Calculated properties

h-terbium indate was studied in GGA-PBEsol (remark: 4f levels left out), where its calculated least direct gap equals 2.22 eV.
In experiments on SbSI (phase not stated), the refractive index is 2.7 (single crystal, least principal value, typical value). Within PBE+D3, paraelectric antimony sulfoiodide (remark: of the electrons alone, at long wavelengths) is found to have a refractive index of 3.31 and a birefringence of 0.892.
Within PBE0, Hg₃AsS₄Cl (P6₃mc, No. 186) is found to have a volume of 26.3 Å³ per atom.
As measured, Rb2CuCl4 (Cmce) has a = 15.54 Å (295 K, neutron powder diffraction, on the paper's own axes). Within r²SCAN+D3, rubidium tetrachlorocuprate (Cmce, No. 64) is found to have a lattice constant a of 15.583 Å, a lattice constant b of 7.055 Å and a lattice constant c of 7.055 Å.
the manganese zinc arsenide Mn₂ZnAs₂ (P3̄m1, No. 164) was studied in LAK, where its spin moment of Mn equals 4.22 μB.
Within r²SCAN+D3, monazite-type strontium selenate is found to have a calculated band gap of 4.71 eV.
In experiments on RbBr (Fm-3m), the bulk modulus is 13 GPa (rocksalt, 293 K). B1 rubidium bromide was studied in DFT-LDA, where its bulk modulus equals 18 GPa.
Within rev-vdW-DF2, Th3P4-type La₃S₄ is found to have an isotropic shear modulus of 34.8 GPa, an isotropic Young's modulus of 91.3 GPa, an isotropic Poisson's ratio of 0.313, an elastic constant C11 of 130 GPa, an elastic constant C12 of 57.5 GPa and an elastic constant C13 of 57.5 GPa.